{"compound": "Co2PtCu4", "space_group": "R3m", "method": "PBE", "computed band gap [eV]": 0.00}
{"compound": "GeSi2O6", "space_group": "C222", "method": "PBE0", "computed band gap [eV]": 7.32}
{"compound": "lithium chloride (LiCl)", "space_group": "P63mc", "system": "under 3 GPa", "lab value": "LiCl (phase not stated) at ambient pressure: band gap 9.4 eV (minimum gap)", "method": "HSE06@PBE", "computed band gap [eV]": 7.52}
{"compound": "Zr2Rh4AlAs", "space_group": "R-3m", "method": "HSE06", "computed band gap [eV]": 0.00}
{"compound": "Nb2SnO6", "space_group": "P-3m1", "lab value": "Nb2SnO6 (C2/c): band gap 2.4 eV", "method": "PBE0@PBE", "computed band gap [eV]": 3.03}
{"compound": "WSeTe", "system": "sheet, biaxial in-plane strain ε = -1.2%", "method": "revPBE", "computed band gap [eV]": 1.30}
{"compound": "InGa3Al2N6", "space_group": "P-4m2", "system": "-2.25% biaxial strain in the (110) plane", "method": "PBE", "computed band gap [eV]": 1.44}
{"compound": "Hf3ZrO8", "space_group": "Amm2", "method": "rSCAN", "computed band gap [eV]": 4.68}
{"compound": "bismuth(III) sulfide (Bi2S3)", "system": "sheet", "method": "PBEsol", "computed band gap [eV]": 1.45}
{"compound": "ScInSiGeO7", "space_group": "P1", "method": "r2SCANh", "computed band gap [eV]": 4.93}
{"compound": "HfAuGa", "space_group": "P-6m2", "system": "ε_biax = +4.5% in the (0001) plane, all other strains zero", "method": "PBEsol", "computed band gap [eV]": 0.00}
{"compound": "KNa2BN2", "space_group": "I4/mmm", "method": "HSE06@PBE", "computed band gap [eV]": 3.41}